Simulation summary

compound & space group & case & method & remark & result & measured \\
\hline
Mn2HgTe3 & I-4m2 & spins alternating (110) planes & DFT-PBEsol & - & largest local magnetic moment (spin contribution) 4.018 μB; ΔE vs. FM start -178.4 meV per Mn atom & - \\
Br3 Cl3 Cs2 Pb2 & Cm & +1.6% (100) biaxial strain & HSE06@PBE & - & calculated energy gap 2.30 eV & unstrained CsPbBr1.5Cl1.5 (alloy, Pnma): band gap = 2.6 eV (diffuse reflectance) \\
O8 Si1 Ti1 Zr2 & I$\bar{4}$m2 & - & SevenNet-l3i5 (machine-learned potential) & without LO-TO splitting & highest optical phonon frequency at Γ 914 cm⁻¹ & - \\
Ca1 Cu1 O2 & Cmcm & - & DFT-PBE & - & electronic DOS in a window of about ±0.2 eV centered on the Fermi energy 0.181 states/eV per atom & - \\
Al1 Co2 Ni1 & Pmmm & lattice parameters set to Co$_2$PtAl values & WC & - & electronic DOS in a window of about ±0.2 eV centered on the Fermi energy 1.424 states/eV per atom; ⟨v$_F$⟩ 1.874 10⁵ m/s; spin polarization around the Fermi energy -72.86 %; largest local magnetic moment (spin contribution) 1.239 μB & - \\
platinum disulfide & P$\bar{3}$m1 & - & PBE+D3(BJ) & - & ΔH$_f$ -0.46 eV per atom & formation enthalpy = -26 kcal/mol, or -0.376 eV/atom (298 K) \\
Hf2 S1 Se3 & P3m1 & +2% (0001) biaxial strain & PBE+D3(BJ) & without LO-TO splitting & highest optical phonon frequency at Γ 290 cm⁻¹ & - \\
Hf3Ti3C4 & P3m1 & at 16 GPa & WC & - & electronic DOS in a window of about ±0.2 eV centered on the Fermi energy 0.385 states/eV per atom & - \\
Sr2TiRuO6 & I4/m & - & PBE+U & - & calculated energy gap 0.00 eV & - \\
Al4 Ni3 Pt1 & P4/mmm & - & DFT-PBE & - & a-axis length 5.896 angstrom; c lattice constant 2.945 angstrom; calculated density 7.770 g/cm^3; average nearest-neighbor distance 2.518 angstrom; d$_{min}$(Pt–first shell) 2.622 angstrom; maximum distance from Pt to its first-shell neighbors 2.948 angstrom & - \\
S3 Se1 Ti2 & P3m1 & - & PBE+D3(BJ) & - & calculated density 4.019 g/cm^3; average nearest-neighbor distance 2.429 angstrom; a-axis length 3.387 angstrom; c lattice constant 11.27 angstrom; average distance from the Ti site to its 6 nearest neighbors 2.443 angstrom & - \\
Ca1 H2 In1 N1 & P$\bar{6}$m2 & - & DFT-PBE & doubtful: it includes the strain energy of another functional's geometry & ΔH$_f$ 0.02 eV per atom & - \\